DFT results

When Ag1 P1 Se2 (R-3m, No. 166) is calculated with DFT (r2SCAN), the atomic volume is 20.1 A^3/atom.
When Lu4CuIn3 (P4/mmm) (+0.8% biaxial strain in the (001) plane) is calculated with DFT (PBEsol), the atomic volume is 22.8 A^3/atom.
When F2 H2 Sn1 (C2/c, No. 15) (4 GPa) is calculated with r2SCAN+D3(BJ), the atomic volume is 10.1 A^3/atom.
When H1 Nb1 S1 Se1 (R3m, No. 160) is calculated with PET-OMat-S+D3(BJ) (machine-learned potential), the atomic volume is 15.5 A^3/atom.
We ran SevenNet-0 (machine-learned potential) on ordered NbAs0.5P0.5 (Cm, No. 8) (+3% [001] uniaxial strain) and found that its atomic volume is 17.3 A^3/atom.
When Pt4MgGa5 (Cm) (+1% uniaxial strain along [001]) is calculated with HSEsol, the atomic volume is 16.2 A^3/atom.
We ran hybrid DFT (HSE06) on the Ti-W-Cu compound Ti2W2Cu3 (P3m1, No. 156) and found that its atomic volume is 14.1 A^3/atom.
We ran DFT (PBEsol) on Co3 Ge1 Ru1 Si3 (R3, No. 146) ((0001) in-plane biaxial strain of -1%) and found that its atomic volume is 11.4 A^3/atom.
We ran DFT (LDA) on Re2MoTe6 (P-6m2) and found that its atomic volume is 25.1 A^3/atom.
We ran hybrid DFT (HSE06) on the copper chromium vanadium sulfide Cu2Cr3VS8 (R-3m, No. 166) and found that its atomic volume is 17.2 A^3/atom.
When the Mo-Sn compound Mo8Sn (I4/mmm, No. 139) is calculated with DFT (PBEsol), the atomic volume is 16.0 A^3/atom.
We ran MACE-MPA-0 (machine-learned potential) on the Ti-Ru-Fe compound Ti3Ru2Fe (P4/mmm, No. 123) (6 GPa) and found that its atomic volume is 13.7 A^3/atom.
We ran DFT (PBEsol) on the Ru-Co-Ni compound Ru3CoNi4 (P4/mmm, No. 123) and found that its atomic volume is 11.6 A^3/atom.
When P2 Pt8 Sb1 (C2/m, No. 12) is calculated with DFT (r2SCAN), the atomic volume is 16.1 A^3/atom.
We ran DFT (PBEsol) on Cd3 Se3 Te1 Zn1 (Pmm2, No. 25) and found that its atomic volume is 28.1 A^3/atom.
We ran hybrid DFT (HSE06) on Rb2FeF5 (P4/mmm) (+1.5% uniaxial strain along [001]) and found that its atomic volume is 19.8 A^3/atom. Measurements on unstrained Rb2FeF5 (Pnma) find a volume of 16.48 Å³/atom (diffraction).
We ran DFT (PBEsol) on As1 Au1 C2 Zr4 (P-6m2, No. 187) and found that its atomic volume is 16.2 A^3/atom.
We ran DFT (r2SCAN) on Se1 Te3 Zr1 (Ama2, No. 40) and found that its atomic volume is 30.8 A^3/atom.
When As1 Ga5 P2 Sb2 (Imm2, No. 44) is calculated with DFT (PBEsol), the atomic volume is 23.8 A^3/atom.
We ran PET-MAD-S 1.6 (machine-learned potential) on the rubidium silver thallium selenide RbAg2TlSe2 (Pmma, No. 51) and found that its atomic volume is 28.2 A^3/atom.
When dinickel germanide (Ni2Ge) (P63/mmc, No. 194) (-1.6% [11-20] uniaxial strain) is calculated with DFT (r2SCAN), the atomic volume is 11.5 A^3/atom.
We ran MACE-MPA-0 (machine-learned potential) on 413 MAX phase Ti4AlN3 ((0001) in-plane biaxial strain of +2.4%) and found that its atomic volume is 11.7 A^3/atom. Experiment gives unstrained Ti4AlN3 (P63/mmc) a volume of 11.33 Å³/atom (diffraction).
We ran DFT (PBEsol) on the niobium chromium aluminum carbide NbCr3Al2C2 (P3m1, No. 156) ((0001) in-plane biaxial strain of -2%) and found that its atomic volume is 11.4 A^3/atom.
We ran PET-MAD-S 1.6 (machine-learned potential) on the Ru-Ni-Cu compound RuNiCu (Imm2, No. 44) and found that its atomic volume is 11.9 A^3/atom.
We ran SevenNet-0+D3(BJ) (machine-learned potential) on Al1 Na1 O4 Si1 (I-4, No. 82) and found that its atomic volume is 13.4 A^3/atom. Experiment gives Al1 Na1 O4 Si1 (P32) a volume of 13.44 Å³/atom (300 K, diffraction).
When γ-caesium lead triiodide (Pnma, No. 62) ((001) in-plane biaxial strain of +0.75%) is calculated with hybrid DFT (HSE06), the atomic volume is 47.9 A^3/atom. In experiments on unstrained CsPbI3 (Pnma), the volume is 44.39 Å³/atom (293 K, diffraction).
When the Ti-Co compound TiCo7 (Fm-3m, No. 225) is calculated with DFT (LDA), the atomic volume is 10.4 A^3/atom.
When 15R-zinc monosulfide is calculated with HISS, the atomic volume is 19.6 A^3/atom. When ZnS (R3m) is measured, the volume is 19.85 Å³/atom (15-layer polytype, diffraction).
We ran WC on the barium lead titanium oxide Ba2Pb4TiO8 (I4/mmm, No. 139) and found that its atomic volume is 18.1 A^3/atom.
We ran r2SCAN0 on the rubidium potassium copper hydride RbKCu2H4 (F-43m, No. 216) and found that its atomic volume is 14.2 A^3/atom.
We ran MACE-MPA-0 (machine-learned potential) on C1 Sb1 V6 (R-3, No. 148) and found that its atomic volume is 13.4 A^3/atom.
When the potassium thallium chloride KTlCl4 (I41/a, No. 88) ((100) in-plane biaxial strain of +3%) is calculated with DFT (PBEsol), the atomic volume is 31.0 A^3/atom. In the lab, unstrained KTlCl4 (I41/a) shows a volume of 30.33 Å³/atom (diffraction).